{"compound": "Zr₃Cs₄Se₁₄", "space_group": "C2/c", "method": "r2SCAN+rVV10", "cell volume per atom [A^3/atom]": 32.0, "experiment": "volume 31.93 Å³/atom (153 K, diffraction)"}
{"compound": "AlNaSi₂C₃", "space_group": "P6₃/mmc", "method": "r2SCAN+rVV10 with independent particles and HSE06's gap, at long wavelengths", "Δn(ω→0) in the IPA": 0.108, "static refractive index in the independent-particle approximation": 2.49}
{"compound": "LaAuBi2", "space_group": "P4/nmm", "method": "r2SCAN", "volumetric mass density [g/cm^3]": 11.10, "E_hull (compound itself excluded from the hull) [meV/atom]": 66, "atomization energy per atom [eV atom⁻¹]": 3.70, "density of states at the Fermi energy [per eV per atom]": 0.38}
{"compound": "MgV2CN2", "space_group": "P-3m1", "method": "PBEsol, Reuss's bound at 300 K", "PBEsol-calculated K_Reuss at 300 K [GPa]": 247.9}
{"compound": "ScFe2", "space_group": "Fd-3m", "method": "r2SCAN", "maximum on-site magnetic moment [μ_B]": 2.46, "μ_0M [T]": 0.89, "abs((N_↑ − N_↓)/(N_↑ + N_↓)) at E_F [%]": 30, "ferromagnetic stabilization energy relative to the lowest competing magnetic order [meV per magnetic atom]": 100, "experiment": "ScFe2 (P63/mmc): net moment 0.773 μB/atom (at 4 K, from magnetisation isotherms, on a powder)"}
{"compound": "MgTlH3", "space_group": "Pm-3m", "method": "r2SCAN", "volumetric mass density [g/cm^3]": 5.94, "E_hull (compound itself excluded from the hull) [meV/atom]": 176, "atomization energy per atom [eV atom⁻¹]": 2.14}
{"compound": "Pd₁₀CaSrH", "space_group": "Cmmm", "method": "r2SCAN+rVV10", "cell volume per atom [A^3/atom]": 16.9}
{"compound": "LiLaSn2", "space_group": "Cmcm", "method": "r2SCAN, for the best-conducting or the mean polarisation", "remark": "above a zero of ε1 at 2.09 eV that is too damped to count", "energy of the lowest-lying plasmon mode for the most conducting or the mean polarization [eV]": 12.89}
{"compound": "double perovskite TiCa₂SiO₆", "method": "the Bethe-Salpeter equation (on r2SCAN's bands)", "S_1 exciton binding energy (BSE) [eV]": 0.720, "splitting between the lowest singlet and the first non-dark singlet [meV]": 615, "singlet–triplet energy gap ΔE_ST [meV]": 111.7}
{"compound": "CdGeN₂", "space_group": "I4̄2d", "method": "r2SCAN", "formation energy [eV atom⁻¹]": -0.06}
{"compound": "LaCu5PO", "space_group": "P4/nmm", "method": "r2SCAN+rVV10", "calculated VBM–CBM gap [eV]": 0.00}
{"compound": "Zn₂MoO₇Te", "space_group": "P2₁", "method": "HSE06", "calculated VBM–CBM gap [eV]": 4.80}
{"compound": "BeHgCl₃", "space_group": "P1̄", "method": "HSE06", "calculated VBM–CBM gap [eV]": 3.93}
{"compound": "CaAlTeBr3", "space_group": "P3m1", "method": "HSE06", "calculated smallest valence-to-conduction band separation at the same k-point [eV]": 3.70}
{"compound": "PdSrSi₃", "space_group": "P4/nmm", "method": "r2SCAN", "volumetric mass density [g/cm^3]": 4.97, "atomization energy per atom [eV atom⁻¹]": 4.43, "density of states at the Fermi energy [per eV per atom]": 0.436}
{"compound": "In₄Cd₅Ag₂Se₁₂", "space_group": "P2₁", "method": "HSE06", "calculated VBM–CBM gap [eV]": 1.54}
{"compound": "Zr₆N", "space_group": "P3̄1m", "method": "PBEsol with the coupling to phonons", "Sommerfeld coefficient [mJ/(mol K²)]": 35.12}
{"compound": "SnCaCs₂O₄", "space_group": "Pnma", "method": "r2SCAN", "formation energy [eV atom⁻¹]": -2.07}
{"compound": "AgNa₃Br₄", "space_group": "Pm3̄m", "method": "r2SCAN+rVV10", "min. optical phonon freq. [1/cm]": 38, "highest optical phonon frequency for q → 0 including the nonanalytic term [1/cm]": 205, "Ag vibrational wavenumber (in phase with its own images) [1/cm]": 55}
{"compound": "CrNa₂O₄", "space_group": "R3̄", "method": "r2SCAN", "volumetric mass density [g/cm^3]": 2.58, "E_hull (compound itself excluded from the hull) [meV/atom]": 28, "atomization energy per atom [eV atom⁻¹]": 4.46, "experiment": "CrNa2O4 (Cmcm): cohesive energy 2950.1 kJ/mol, or 4.368 eV per atom (enthalpy of atomisation at 298.15 K); CrNa2O4 (orthorhombic, Cmcm): density 2.723 g/cm³ (298 K)"}
{"compound": "KGe3NbO9", "space_group": "P-6c2", "method": "r2SCAN", "maximum electromechanical coupling coefficient k_t² [%]": 0.1, "maximum longitudinal piezoelectric coefficient d_33 [pC/N]": 0.8, "maximum longitudinal piezoelectric stress coefficient [C/m2]": 0.07, "max. clamped-film piezoelectric constant e31,f [C/m2]": 0.09, "g_33,max [mV m/N]": 10.0, "largest ratio of the squared effective piezoelectric coefficient e31,f to the absolute permittivity [GPa]": 0.1}
{"compound": "GaTe₄NH₂", "space_group": "P1", "method": "HSE06+D3", "calculated smallest valence-to-conduction band separation at the same k-point [eV]": 0.97, "volumetric mass density [g/cm^3]": 5.57, "E_hull (compound itself excluded from the hull) [meV/atom]": 21}
{"compound": "Na₂O₂", "space_group": "P6/m", "method": "r2SCAN+rVV10", "cell volume per atom [A^3/atom]": 14.5, "experiment": "Na2O2 (P-62m): volume 12.40 Å³/atom (diffraction)"}
{"compound": "Zr₅Si₃S", "space_group": "P6₃/mcm", "method": "PBEsol", "cell volume per atom [A^3/atom]": 17.7}
{"compound": "Li₂CsBAs₂", "space_group": "I4/mmm", "method": "r2SCAN+rVV10", "total magnetic moment per atom [Bohr magnetons per atom]": 0.00}
{"compound": "Pb(HCO₂)₂", "space_group": "Fmm2", "method": "r2SCAN", "formation energy [eV atom⁻¹]": -0.97}
{"compound": "Ti₃ZrAs₂", "space_group": "I4/mmm", "method": "r2SCAN", "formation energy [eV atom⁻¹]": -0.99}
{"compound": "RbSbP₂S₆", "space_group": "P2₁", "method": "r2SCAN+rVV10", "formation energy [eV atom⁻¹]": -0.59}
{"compound": "CoTiP", "space_group": "Pnma", "method": "r2SCAN", "root mean square Fermi velocity [10⁵ m/s]": 1.85}
{"compound": "AgKTe", "space_group": "P6₃/mmc", "method": "HSE06", "calculated VBM–CBM gap [eV]": 1.42}
{"compound": "MnP-type NiSi", "space_group": "Pnma", "method": "PBEsol, quasi-harmonic to first order", "direction-averaged linear CTE at 300 K from PBEsol [ppm/°C]": 9.3, "DFT-PBEsol average linear TEC in the range 300–1000 K [ppm/°C]": 10.4, "GGA-PBEsol mean Grüneisen coefficient at 300 K": 1.62, "experiment": "NiSi (Pnma): linear thermal expansion coefficient 12 10⁻⁶/K (approximate average for polycrystalline thin film)"}
{"compound": "ZrLi₂F₆", "space_group": "P4₂/mnm", "method": "r2SCAN", "volumetric mass density [g/cm^3]": 3.51, "E_hull (compound itself excluded from the hull) [meV/atom]": 27, "atomization energy per atom [eV atom⁻¹]": 5.23}